Computed values

With HSE06 hybrid DFT, we obtain for CsMgAgS2 (space group Cmme) (-1.5% biaxial strain in the (010) plane) a cell volume per atom of 27.7 Å^3/atom.
Calculations on ordered Ta0.5Nb2.5Ru (space group I4/mmm, No. 139) with HISS yield a cell volume per atom of 16.7 Å^3/atom.
As measured, unstrained CdIn2O4 (spinel, Fd-3m) has a density of 6.92 g/cm³ (powder). Calculations on spinel CdIn2O4 (uniaxial strain ε = -1% along [001]) with HSE06 hybrid DFT yield a density ρ of 6.965 g/cm³, a ⟨dNN⟩ of 2.178 Å, a d_min(Cd–first shell) of 2.199 Å, a maximum first-shell Cd–neighbour separation r_max of 2.199 Å and a mean transverse strain ε_trans of 0.394 %.
With PBEsol+SOC, we obtain for chalcopyrite MgP2Sn a calculated band gap of 1.21 eV.
When Ru (P63/mmc) is measured, the band gap is 0 eV (a metal, no gap). With DFT (PBEsol), we obtain for Ru (space group Pm-3n, No. 223) a calculated band gap of 0.00 eV.
Calculations on C3Sc4 (space group I-43d, No. 220) with HSE06 hybrid DFT yield a formation energy from the elements of -0.65 eV/atom.
Calculations on AgCu7 (space group P4/mmm, No. 123) with DFT-LDA yield a mean density of states in a window of roughly ±0.2 eV centred on EF of 0.298 states/eV per atom.
With HSE06 hybrid DFT, we obtain for AlScZr (space group I4mm, No. 107) a c13 of 80.54 GPa, a c33 of 103.8 GPa, a c44 of 101.1 GPa, a Poisson's ratio from the Hill-averaged bulk and shear moduli of 0.273, an isotropic aggregate VP of 5.912 km s⁻¹ and a transverse acoustic velocity vT in polycrystalline form of 3.303 km s⁻¹.
Calculations on BaSrZnAl (space group R3m) with HSE06 hybrid DFT yield a calculated band gap of 0.00 eV.
Calculations on MgPd3Sc2 (space group P4/mmm, No. 123) with DFT (PBEsol) yield a mean density of states in a window of roughly ±0.2 eV centred on EF of 0.530 states/eV per atom, an orientationally averaged unscreened plasma frequency of 5.918 eV, an ωp (basal plane) of 5.676 eV, a Drude ħω_p (c-axis component) of 6.374 eV, a (ρλ)_avg over directions of 9.126 10⁻¹⁶ Ω m² and a basal-plane resistivity scaling figure of merit (ρ0λ) of 10.20 10⁻¹⁶ Ω m².
With HSE06 hybrid DFT, we obtain for Ir2Ni (space group P-3m1, No. 164) (uniaxial strain ε = -1% along [11-20]) a cell volume per atom of 13.3 Å^3/atom.
With DFT (PBEsol), we obtain for ordered GaP0.2As0.8 (space group I-4m2, No. 119) a cell volume per atom of 22.1 Å^3/atom.
With PET-OMat-S+D3(BJ) (machine-learned potential), we obtain for AgHg2SScSe3 (space group Cm, No. 8) a bulk modulus K of 47 GPa.
With HSE06+D3(BJ), we obtain for ZrWS4 (space group P-6m2) a bulk modulus K of 63 GPa.
Calculations on Cr2MoV3W2 (space group I4mm, No. 107) with HSE06 hybrid DFT yield an isotropic aggregate VP of 5.861 km s⁻¹, a transverse acoustic velocity vT in polycrystalline form of 2.761 km s⁻¹ and a Debye characteristic temperature from elastic data of 388.2 K.
Calculations on Al2Hf (space group P6/mmm, No. 191) with r2SCAN meta-GGA yield a mean density of states in a window of roughly ±0.2 eV centred on EF of 0.390 states/eV per atom, a mean Fermi speed of 6.797 10⁵ m/s, a G_Hill of 72.51 GPa, a polycrystalline Young's modulus (Hill) of 181.2 GPa, a c11 of 206.2 GPa and a c12 of 82.46 GPa.